CaAl2O4 (space group No. 11), Hf incorporated on the Al sublattice (site 2 of 2), 1 out of 8 by DFT (PBEsol) => theoretical largest spacing between adjacent energy levels near the Fermi level 4.245 eV, theoretical electronic gap between occupied and empty levels 0.131 eV
Rb4TlF5 (space group No. 79), neutral vacant Tl site, calculated in a cell of 40 atoms by hybrid DFT (HSE06) => theoretical largest spacing between adjacent energy levels near the Fermi level 3.282 eV, theoretical electronic gap between occupied and empty levels 1.488 eV, total spin magnetic moment of the cell 1 μB, largest atomic spin magnetic moment 0.308 μB
Si2CN4 (space group Pc), Li substituting for Si, 1 in 8 by hybrid DFT (HSE06) (remark: doubtful: the cell isn't fully relaxed) => theoretical largest spacing between adjacent energy levels near the Fermi level 3.738 eV, theoretical electronic gap between occupied and empty levels 1.421 eV, total spin magnetic moment of the cell 3 μB, largest atomic spin magnetic moment 0.582 μB
MgVO2 (space group No. 141), Ca incorporated on the Mg sublattice, 1 out of 8 by PBEsol+U => theoretical largest spacing between adjacent energy levels near the Fermi level 1.476 eV, theoretical electronic gap between occupied and empty levels 1.476 eV
Y2PbTe4 (space group No. 2), neutral H interstitial, calculated in a cell of 35 atoms by DFT (PBEsol) => theoretical largest spacing between adjacent energy levels near the Fermi level 0.622 eV, theoretical electronic gap between occupied and empty levels 0.000 eV
ordered Ga0.4Al0.6N (space group No. 119) by HISS => theoretical largest spacing between adjacent energy levels near the Fermi level 5.053 eV, theoretical electronic gap between occupied and empty levels 5.053 eV [experiment: Ga0.4Al0.6N (alloy, wurtzite, P63mc): band gap 4.72 eV (film, 295 K, optical transmission)]
Sc2AlNbO7 (space group No. 8) by r2SCAN+D3(BJ)-ATM => theoretical largest spacing between adjacent energy levels near the Fermi level 4.649 eV, theoretical electronic gap between occupied and empty levels 4.649 eV
Ga5Al3P2As6 (space group Pm), neutral As-on-P antisite (next to 1 Al and 3 Ga), 32-atom cell by hybrid DFT (HSE06) => theoretical largest spacing between adjacent energy levels near the Fermi level 1.901 eV, theoretical electronic gap between occupied and empty levels 1.901 eV
lisiguangite (CuPtBiS3), Cl incorporated on the S sublattice (next to 1 Cu and 2 Pt), 1 out of 24 by hybrid DFT (HSE06) => theoretical largest spacing between adjacent energy levels near the Fermi level 1.187 eV, theoretical electronic gap between occupied and empty levels 0.000 eV
RbKPtTe2 (space group No. 44), Na incorporated on the Rb sublattice, 1 out of 8 by evGW0@r2SCAN => theoretical largest spacing between adjacent energy levels near the Fermi level 1.878 eV, theoretical electronic gap between occupied and empty levels 1.878 eV
SiSe2 (space group No. 14), W incorporated on the Si sublattice (site 2 of 2), 1 out of 8 by r2SCAN+rVV10 => theoretical largest spacing between adjacent energy levels near the Fermi level 1.011 eV, theoretical electronic gap between occupied and empty levels 0.563 eV [experiment: undoped SiSe2 (phase not stated): band gap 2.4 eV]
SrCuTaS4 (space group P21/m), Pd substituting for Cu, 1 in 4 by hybrid DFT (HSE06) => theoretical largest spacing between adjacent energy levels near the Fermi level 1.606 eV, theoretical electronic gap between occupied and empty levels 1.606 eV, total spin magnetic moment of the cell 1 μB, largest atomic spin magnetic moment 0.550 μB